Computed values

TlIn3Sc4O8 (space group Pm)
functional: r2SCAN
calculated band gap: 1.45 eV

TiPtSe3Te (space group Cm)
functional: MGGAC
calculated band gap: 0.00 eV

Ti2InN (11-20) surface (space group R3m), slab thickness = 6.1 Å
functional: HISS
calculated band gap: 0.00 eV
lab value: bulk Ti2InN (Cr2AlC type, P63/mmc): band gap = 0 eV (a metal, no gap)

Cd2MgZnTe4 (space group Amm2)
functional: HSE06
calculated band gap: 1.87 eV

CaSbF6 (space group R-3)
functional: PBEsol
calculated band gap: 0.00 eV

Ba4Sr2N3H3 (space group C2/m)
functional: HSE06
calculated band gap: 2.57 eV

Co7Ga3 (010) surface (space group C2/m), slab thickness = 4.0 Å
functional: PBEsol
calculated band gap: 0.00 eV

CoCr2Se4 (space group C2/m), (001) surface, 10.9 Å film
functional: HISS
calculated band gap: 0.00 eV

arsenopyrite-type FeAsSe
functional: HSE06
calculated band gap: 1.11 eV
lab value: band gap = 0.6 eV (arsenopyrite type, ceramic, thermal gap, from data at 600-900 K, resistivity versus temperature)

Rb2IrO2F4 (110) surface (space group C2/m), slab thickness = 20.7 Å
functional: HSE06
remark: doubtful: the cells may be in different spin or electronic states, so their differences needn't come from the stated change
calculated band gap: 1.73 eV

CoGe2 (space group I4/mcm)
functional: HSEsol
calculated band gap: 0.00 eV
lab value: CoGe2 (phase not stated): band gap = 0 eV (metallic, no gap)

BaRh2F12 (space group P-1), isolated sheet, 2L
functional: HISS
calculated band gap: 3.10 eV

CaSc2O4 (calcium scandate) (space group Cmcm)
functional: r2SCAN
calculated band gap: 3.32 eV

GdTi2Ir2 (space group Fmmm)
functional: HSE06
calculated band gap: 0.00 eV

NbW3Mo8 (010) surface (space group Cmmm), slab thickness = 4.7 Å
functional: HSE06
calculated band gap: 0.00 eV

CaPtZnAl2 (space group I4mm)
functional: HSE06
calculated band gap: 0.00 eV

TaNiAl2 (space group P4/mmm)
functional: LDA
calculated band gap: 0.00 eV

NaSbS2, (001) film, about 11 Å thick, with Tl for the outermost Na
functional: optB86b-vdW
calculated band gap: 0.31 eV

α-yttrium fluorosulfide (100) surface (space group P4/nmm), slab thickness = 3.7 Å
functional: HSE06
calculated band gap: 4.30 eV

AgZn2GaO4 (space group I-42m), (100) surface, 12.0 Å film
functional: HSE06
calculated band gap: 1.80 eV

La2CuSn6 (010) surface (space group Amm2), slab thickness = 8.9 Å
functional: HISS
calculated band gap: 0.00 eV

ordered PbSe0.4Te0.6 (100) surface (space group I4/mmm), slab thickness = 8.9 Å
functional: PBEsol
calculated band gap: 0.68 eV

HfTiCu (110) surface (space group I4mm), slab thickness = 4.3 Å
functional: AM05
calculated band gap: 0.00 eV

YTaN2O (space group Pmc21)
functional: HSE06
calculated band gap: 3.64 eV
lab value: YTaN2O (alloy, Pnma): band gap = 2.1 eV (diffuse reflectance)